Computed values

Mo2SSe3 (space group P-3m1) / PET-OMAD-S (machine-learned potential) (remark: doubtful: it includes the strain energy of another functional's geometry) / formation energy per atom -0.77 eV atom⁻¹
HfTaMoSi₆ (space group P2), under biaxial strain of +1.2% in the (100) plane / DFT-PBEsol / length of lattice vector a 4.745 Å / b lattice parameter 6.646 Å / c 4.831 Å / mass per unit volume 7.844 g/cm3 / mean nearest-neighbour distance 2.578 Å / minimum distance from Hf to its nearest neighbors 2.657 Å
MnFeNi₆ (space group Fm-3m) / PET-OMat-S (machine-learned potential) / bulk modulus B0 185 GPa
InAlO₃ (space group P6₃/mmc), at 9 GPa / PBEsol+D3(BJ) / calculated minimum direct band gap 2.910 eV
Y₃In₂BN₆ (space group P4mm) / DFT-r2SCAN (remark: doubtful) / density of states N(E) averaged over approximately EF ± 0.4 eV 0.118 states/eV per atom
TaWAs₂ (space group Pmm2) / PET-OMat-S (machine-learned potential) / lowest optical phonon frequency at Γ (imaginary shown as negative) 75.79 1/cm
rocksalt germanium(II) sulfide / PW91 / bulk modulus B0 65 GPa [measured: GeS (alpha-SnS type, Pnma): bulk modulus 40.7 GPa]
wurtzite SiGe (space group P63mc) / PET-OMat-S (machine-learned potential) / bulk modulus B0 72 GPa
Hf3SSe3Te2, sheet / DFT-PBEsol / density of states N(E) averaged over approximately EF ± 0.2 eV 0.215 states/eV per atom
ordered SrZr₀.₅Ti₀.₅O₃ (space group P4/mmm) / DFT (LDA) / formation energy per atom -3.61 eV atom⁻¹
ZnHgH₃F (space group Amm2) / PBE+D3 / electron band mass 0.35 m0
Hg2GeSe4 (space group I-4), +0.5% biaxial strain in the (100) plane / DFT-r2SCAN / V/N 27.4 Å³ per atom [measured: unstrained Hg2GeSe4 (I-4): volume 25.87 Å³/atom (150 K, diffraction)]
Mn2PtNi9 (space group P4/mmm) / DFT-PBEsol / density of states N(E) averaged over approximately EF ± 0.4 eV 1.229 states/eV per atom / DOS spin polarization near EF -18.17 % / largest on-site spin moment 3.159 μB
indium(II) sulfide, two-dimensional crystal / PW91 / calculated minimum direct band gap 2.119 eV
PtNiCu₆ (space group P4/mmm) / DFT-PBEsol / formation energy per atom -0.04 eV atom⁻¹
galena (lead monosulfide) (space group Fm-3m) / DFT-PBE / electron band mass 0.13 m0 [measured: electron mass 0.1 m_e]
Mo₅B₆ (space group Cmmm), under biaxial strain of +1% in the (010) plane / DFT-PBEsol / V/N 9.8 Å³ per atom
InScO₃ (space group P6₃/mmc), under biaxial strain of -0.5% in the (0001) plane / DFT-r2SCAN / calculated bandgap 3.07 eV
ordered TaTe₁.₅S₀.₅, two-dimensional crystal / DFT-PBEsol (remark: doubtful) / WF 5.06 eV
indium orthoniobate (space group Pban) / DFT-PBE / V/N 11.9 Å³ per atom [measured: InNbO4 (P2/c): volume 11.96 Å³/atom (diffraction)]
KPbCO₃F (space group P-6m2) / SevenNet-0+D3(BJ) (machine-learned potential) / V/N 16.9 Å³ per atom
Cd (space group Fm-3m) / PET-OMat-S (machine-learned potential) / second-order elastic constant C11 57.54 GPa / second-order elastic constant C12 28.76 GPa / second-order elastic constant C44 -3.43 GPa
thallium bismuth ditelluride (space group R-3m) / SevenNet-0 (machine-learned potential) / bulk modulus B0 26 GPa
palladium diarsenide (space group C2/c) / rVV10 / electron band mass 0.19 m0